Compound & Symmetry & Case & Method & Remark & Result & lab value \\
\hline
indium monotelluride (InTe) & C2/m & - & PBE+D3(BJ) & - & G$_{VRH}$ 16.84 GPa; E$_{VRH}$ 42.62 GPa; ν$_{VRH}$ 0.265 & - \\
Ir$_3$NiSi$_4$ & R3 & - & MACE-MPA-0 (machine-learned potential) & - & G$_{VRH}$ 82.35 GPa; E$_{VRH}$ 222.6 GPa; stiffness matrix element C11 373.1 GPa; stiffness matrix element C12 198.1 GPa; stiffness matrix element C13 181.1 GPa; stiffness matrix element C33 385.9 GPa & - \\
CdInAlO$_4$ & R3m & - & PBE & - & computed band-gap energy 0.9 eV & - \\
SnSi7Ge8 & P-4m2 & +4.5% shear strain between [001] and [100] & GFN1-xTB (tight binding) & - & E$_{strain}$ 6.350 meV atom⁻¹; shear stress σ$_s$ 1.921 GPa & - \\
Cu$_6$Hg$_3$As$_4$S$_{12}$ & R3 & uniaxial strain ε = -2% along [0001] & HSEsol & - & computed band-gap energy 1.3 eV & - \\
In3Al2BN6 & Cm & - & AM05 & - & E$_f$ -0.5 eV per atom & - \\
ordered Ge$_{0.125}$Si$_{0.875}$ & Pm & [010]–[100] shear strain: +4.5% & PET-OMat-S (machine-learned potential) & without LO-TO splitting & maximum zone-center phonon frequency (no LO-TO splitting) 495 cm^-1 & - \\
B$_5$NP$_4$ & Cm & uniaxial strain ε = -3% along [010] & PET-OMat-S (machine-learned potential) & - & average volume per atom 10 Å3/atom & - \\
BiNb$_2$SbS$_4$ & P$\bar{3}$m1 & biaxial ε$_∥$ = +0.5%, (0001) plane & PET-OMat-S (machine-learned potential) & - & average volume per atom 22 Å3/atom & - \\
VSnSe4 & P-3m1 & no spin & LDA & - & N(E) within ~0.4 eV of E$_F$ 0.606 states/eV per atom; energy relative to the ferromagnetically initialized configuration 62.14 meV per V atom & - \\
2H-tungsten diselenide & P6$_3$/mmc & at 1 gigapascals & PBE+D3(BJ) & - & ε$_s$ 14 & WSe2 (P63/mmc) at ambient pressure: static permittivity = 9 (along c) \\
Sc$_2$GeSiO$_7$ & Cm & biaxially strained by +1.6% in the (001) plane, cell otherwise fixed & LDA & doubtful: it includes the strain energy of another functional's geometry & E$_{strain}$ 16.86 meV atom⁻¹ & - \\
TiSn$_3$S$_3$Se$_5$ & Pm & - & PET-OMat-S+D3(BJ) (machine-learned potential) & - & bulk modulus K 35 GPa & - \\
KErH2 & P-3m1 & - & PW91 & - & N(E) within ~0.2 eV of E$_F$ 0.643 states/eV per atom; average v$_F$ 1.586 10⁵ m/s; spin polarisation of the electronic states near the Fermi level -63.43 %; largest single-site spin moment (m$_{max}$) 3.035 μB & - \\
HfTiSi2 & P21/m & - & PBEsol & - & shortest Ti–neighbor distance in the first coordination shell 2.578 Å; d$_{max}$ from Ti to its first coordination shell 2.813 Å & - \\
ordered Cd$_{0.2}$Zn$_{0.8}$S$_{0.6}$Se$_{0.4}$ & R3m & - & PET-MAD-S 1.6 (machine-learned potential) & without LO-TO splitting & maximum zone-center phonon frequency (no LO-TO splitting) 333 cm^-1 & - \\
NbVMoO$_8$ & Cm & - & PET-OMat-S (machine-learned potential) & without LO-TO splitting & maximum zone-center phonon frequency (no LO-TO splitting) 920 cm^-1 & - \\
Lu$_2$Pb$_2$O$_7$ & C2/m & - & PBEsol & - & effective mass of electrons 0.30 m_e & - \\
Cs$_2$LiLuCl$_6$ & R$\bar{3}$m & - & LDA & - & effective mass of electrons 1.12 m_e & - \\
B2 ScRu & Pm$\bar{3}$m & at 8 gigapascals & TPSS & - & average volume per atom 16 Å3/atom & ScRu (Pm-3m) at ambient pressure: volume = 16.43 Å³/atom (diffraction) \\
ordered Mg$_{0.5}$Zn$_{0.5}$SnO$_3$ & R3 & biaxial ε$_∥$ = -1%, (0001) plane & PBE & - & E$_{strain}$ 2.708 meV atom⁻¹; mean in-plane normal stress in the tension-positive convention -3.458 GPa & - \\
ordered Si$_{0.5}$Ge$_{0.2}$Sn$_{0.3}$ & R3m & biaxial ε$_∥$ = -1.5%, (0001) plane & PBEsol & - & mean in-plane normal stress in the tension-positive convention -2.116 GPa & - \\
Mn6IrNi & P-6m2 & - & MACE-MPA-0 (machine-learned potential) & - & E$_f$ -0.1 eV per atom & - \\
GeScGaSe$_4$ & I$\bar{4}$m2 & - & PET-OMat-S (machine-learned potential) & - & lowest optical-branch frequency at the BZ center (negative for an imaginary mode) -62.13 cm^-1 & - \\